{"formula": "FrCsAgGaCl6", "sg": "F-43m", "xc": "N12-SX", "theoretical energy gap [eV]": 2.19}
{"formula": "In2CuO4", "sg": "P4/ncc", "xc": "PBEsol", "remark": "not the ground state", "magnetic moment [μ_B/atom]": 0.14}
{"formula": "ordered Mg0.6Zn0.4O", "sg": "R-3m", "xc": "MS0", "theoretical energy gap [eV]": 3.40}
{"formula": "B3 ZnO", "case": "-2.4% uniaxial strain along [110], other dimensions held", "xc": "optB86b-vdW", "remark": "without LO-TO splitting", "ω_max(Γ) [cm⁻¹]": 402, "measured": "unstrained ZnO (P63mc): highest zone-centre phonon = 551.7 cm⁻¹ (single crystal, 10 K, inelastic neutron scattering)"}
{"formula": "Hf2ZrRh", "sg": "P4/mmm", "xc": "PET-OMat-S (machine-learned potential)", "remark": "without LO-TO splitting", "ω_max(Γ) [cm⁻¹]": 172}
{"formula": "cassiterite (SnO2)", "case": "+0.75% biaxial strain in the (100) plane", "xc": "GW (G₀W₀@PBEsol)", "theoretical minimum direct band gap [eV]": 2.423, "measured": "unstrained SnO2 (P42/mnm): band gap = 3.5 eV (approximate)"}
{"formula": "Hf3Ta5V4", "sg": "I4mm", "xc": "r2SCAN", "volume [Å3/atom]": 17.5}
{"formula": "Bi2AsSeS", "sg": "C2/m", "xc": "SevenNet-l3i5 (machine-learned potential)", "bulk elastic modulus [GPa]": 19}
{"formula": "ScNb2Zn6", "sg": "P6/mmm", "xc": "PBEsol", "remark": "without LO-TO splitting", "ω_max(Γ) [cm⁻¹]": 264}
{"formula": "ZrMoSe4", "sg": "C2/m", "xc": "HSE06", "theoretical energy gap [eV]": 0.00}
{"formula": "ZrMo2N3", "sg": "P4/nmm", "xc": "r2SCAN", "ΔHf [eV/atom]": -0.78}
{"formula": "BeO", "sg": "P4_2/mnm", "case": "+2% uniaxial strain along [110]", "xc": "LDA", "remark": "without LO-TO splitting", "ω_max(Γ) [cm⁻¹]": 985, "measured": "unstrained BeO (bromellite, P63mc): highest zone-centre phonon = 1097 cm⁻¹ (Raman)"}
{"formula": "LaSi2NbO8", "sg": "I-4m2", "xc": "DD-r²SCANH", "theoretical minimum direct band gap [eV]": 4.628}
{"formula": "NaAgF6", "sg": "R-3", "case": "+2% uniaxial strain along [1-100], other dimensions held", "xc": "r2SCAN", "remark": "without LO-TO splitting", "ω_max(Γ) [cm⁻¹]": 635}
{"formula": "Sc4TiO8", "sg": "C2/m", "case": "+0.75% biaxial strain in the (010) plane", "xc": "r2SCAN", "volume [Å3/atom]": 12.3}
{"formula": "Cu4PtAl5", "sg": "P4/mmm", "xc": "LDA", "theoretical energy gap [eV]": 0.00}